Formula, Symmetry, System, Method, Result, experiment
K3LiF4, Pm-3m, -, GGA-PBEsol, volume per atom 16.9 Å^3/atom, -
berndtite (SnS2), P-3m1, -, PBEsol on HSE06 bands + spin-orbit coupling, "isotropic average of the electron mobility at room temperature 77.08 cm² V⁻¹ s⁻¹; in-plane (basal) electron mobility at room temperature 81.70 cm² V⁻¹ s⁻¹; electron mobility along the c axis at room temperature 67.84 cm² V⁻¹ s⁻¹; average electron mobility in the strained plane at room temperature 81.70 cm² V⁻¹ s⁻¹; electron mobility μe normal to the strain plane at room temperature 67.84 cm² V⁻¹ s⁻¹; μh (300 K, directional average) 15.78 cm² V⁻¹ s⁻¹", "electron mobility 51.5 cm²/(V s) (295 K, Hall mobility, highest value in a review's table), electron mobility 50 cm²/(V s) (single crystal)"
cubic V, Im-3m, -, GGA-PBE, DOS within ~0.2 eV of EF 1.701 states/eV per atom; avg. Fermi velocity vF 4.109 10⁵ m/s; directionally averaged bare plasma frequency 8.411 eV; orientationally averaged ρλ figure of merit 3.380 10⁻¹⁶ Ω m², plasma energy 5.16 eV (Drude fit by eye to infrared optical constants)
cubic TaNb3, Fm-3m, -, GGA-PBE, DOS within ~0.4 eV of EF 1.386 states/eV per atom; frequency of the highest optical mode at Γ in the computed cell 203.9 cm-1; mixing energy relative to Nb and Ta in the Im-3m structure -0.213 meV atom⁻¹, -
orthorhombic HfPtSi, Pnma, -, GGA-PBEsol, volume per atom 15.7 Å^3/atom, volume 15.91 Å³/atom (diffraction)
rhombohedral TaGeC2, R3m, -, GGA-PBEsol, lowest optical phonon frequency at Γ (imaginary shown as negative) 92.86 cm-1, -
NiAs-type IrSn, P63/mmc, +0.8% biaxial strain in the (0001) plane, GGA-PBEsol, "DOS within ~0.2 eV of EF 0.415 states/eV per atom; avg. Fermi velocity vF 7.569 10⁵ m/s; directionally averaged bare plasma frequency 6.267 eV; bare in-plane plasma frequency ωp,ab 6.771 eV; c-axis Drude plasma frequency 5.111 eV; orientationally averaged ρλ figure of merit 10.93 10⁻¹⁶ Ω m²", -
antifluorite Na2Se, Fm-3m, at 2 GPa, HSE06@PBE, calculated band gap 3.18 eV, -